Computed values

Q: What does vdW-DF2 give for marcasite CrSb2 (remark: in its own antiferromagnetic order)?
A: The magnetic moment per atom is 0.00 μ_B/atom.
When CrSb2 (I4/mcm) is measured, the saturation moment per atom is 0.4 μB (saturation moment).

Task: estimate the revPBE result for TiMn2 Laves phase.
Answer: magnetic moment per atom 0.25 μ_B/atom

Q: What does r2SCAN, at 300 K with vibrations give for Ho1 O4 V1 [I41/amd]?
A: The average volume per atom is 13.2 Å³ per atom.
When it is measured, the volume is 12.98 Å³/atom (diffraction).

Task: estimate the HSEsol result for Cs1 O12 Se2 Ta3 [P-3m1].
Answer: average volume per atom 15.5 Å³ per atom
As measured, it has a volume of 15.47 Å³/atom (293 K, diffraction).

Q: What does HSE06+D3 give for F1 Li1 [Fm-3m]?
A: The Debye temp. is 788 K.
In the lab, F1 Li1 (Fm-3m) shows a Debye temperature of 732 K (measured at about half the Debye temperature).

Task: estimate the MS2 result for orthorhombic TbMnO3 (remark: in its own antiferromagnetic order; 4f moments left out).
Answer: magnetic moment per atom 0.00 μ_B/atom

Task: estimate the optB88-vdW result for rhombohedral Bi.
Answer: elastic tensor component C33 35.0 GPa, elastic tensor component C44 12.7 GPa and elastic tensor component C66 24.3 GPa
As measured, it has a C33 of 37.9 GPa (290 K, ultrasonic pulse echo overlap), a C44 of 11.5 GPa (α-As type) and a C66 of 19.41 GPa (290 K, ultrasonic pulse echo).

Task: estimate the LAK result for Ti3SiC2 MAX phase.
Answer: heat of formation -0.81 eV per atom

Task: estimate the HSE06 result for zinc-blende AlAs [F-43m].
Answer: lattice parameter along the a axis 5.684 angstrom
In experiments on it, a = 5.62 Å (zincblende, 298 K).

Q: What does MS2 give for minium (Pb3O4)?
A: The heat of formation is -1.00 eV per atom.
Experiment gives it a formation enthalpy of -734.7 kJ/mol (tetragonal, 298 K).

Q: What does r2SCAN+U+rVV10 give for Cl1 Fe1 O1 [Pmmn]?
A: The heat of formation is -1.42 eV per atom.
Experiment gives it a formation enthalpy of -97.65 kcal/mol (298 K).

Q: What does PBE give for Ag1 O3 Ta1 [R3c]?
A: The lattice parameter along the a axis is 5.568 angstrom and the c-axis length is 13.930 angstrom.
In the lab, Ag1 O3 Ta1 (R3c) shows a = 5.528, c = 13.716 Å (trigonal).

Task: estimate the r2SCAN0 result for Bi2 O2 Se1 [I4/mmm].
Answer: computed energy band gap 2.06 eV

Q: What does LDA give for titanite-type CaSi2O5 [C2/c]?
A: The computed energy band gap is 5.18 eV.

Task: estimate the RPBE result for CeRhAs [Pnma].
Answer: heat of formation -1.11 eV per atom

Task: estimate the RPBE result for sphalerite ZnSe.
Answer: static dielectric constant 11.1
As measured, it has a static permittivity of 9.2 (300 K).